Computed values

At the MACE-MPA-0+D3(BJ) (machine-learned potential) level, CuLa$_3$O$_6$ (space group P2/m) shows an atomic volume of 15 A^3/atom.

At the PET-OMat-S (machine-learned potential) level, Mo$_2$C (space group I4/mcm) shows an atomic volume of 12 A^3/atom.

At the HSE level, Ga$_6$NP$_4$As (space group R3) shows an atomic volume of 19 A^3/atom.

At the SevenNet-l3i5 (machine-learned potential) level, ZrTi2TaN (space group P4/mmm) shows an atomic volume of 16 A^3/atom.

According to HSE, Ni$_2$Ge$_3$O$_8$ (space group C2/m) has an atomic volume of 10 A^3/atom.

According to HSE, Pb8S2Te5Se (space group P2/m) has an atomic volume of 32 A^3/atom.

According to GGA-PBEsol, NbLaO$_4$ (space group P2/c) has an atomic volume of 14 A^3/atom. As measured, NbLaO4 (C2/c) has a volume of 13.95 Å³/atom (diffraction).

At the mBEEF level, Al$_2$Ni (space group Fm$\bar{3}$m) shows an atomic volume of 15 A^3/atom.

According to GGA-PBEsol, Be2Hg8Se6Te3S (space group C2) has an atomic volume of 27 A^3/atom.

At the MACE-MPA-0 (machine-learned potential) level, CuPdNi$_2$Mn$_2$ (space group I4/mmm) shows an atomic volume of 13 A^3/atom.

At the r²SCAN level, In$_4$AuTi$_5$ (space group P4/mmm) shows an atomic volume of 18 A^3/atom.

At the r²SCAN level, SnV$_3$Ge$_5$ (space group C2) shows an atomic volume of 15 A^3/atom.

According to PET-MAD-S 1.6 (machine-learned potential), Pd$_3$Au$_4$ (space group Immm) has an atomic volume of 17 A^3/atom.

At the SevenNet-0 (machine-learned potential) level, La3Pd2NiSn3 (space group P-62m) shows an atomic volume of 24 A^3/atom.

At the GGA-PBEsol level, V$_5$Nb$_5$Ta$_2$ (space group P2/m) shows an atomic volume of 16 A^3/atom.

At the GGA-PBEsol level, Cu$_5$IrZr$_6$ (space group Cmmm) shows an atomic volume of 17 A^3/atom.

According to HSE, CdBe2Se2S (space group Cc) has an atomic volume of 19 A^3/atom.

At the Stillinger-Weber (force field) level, Cd3SSeTe (space group Cc, No. 9) shows an atomic volume of 29 A^3/atom.

According to PET-OMat-S (machine-learned potential), Mg$_4$AsSe$_2$I (space group I$\bar{4}$) has an atomic volume of 29 A^3/atom.

At the r²SCAN level, SnPt$_7$Sb$_2$ (space group I4/mmm) shows an atomic volume of 18 A^3/atom.

According to HSE, Al$_4$InP$_4$As (space group Imm2) has an atomic volume of 22 A^3/atom.

At the SevenNet-0 (machine-learned potential) level, FeHf$_3$ (space group Cmcm) shows an atomic volume of 19 A^3/atom.

At the SevenNet-0 (machine-learned potential) level, Ir$_4$ZrHf$_3$Ca$_2$ (space group C222) shows an atomic volume of 22 A^3/atom.

At the MACE-MPA-0 (machine-learned potential) level, KMnCl3 (space group P21/m) (remark: not the ground state) shows an atomic volume of 32 A^3/atom.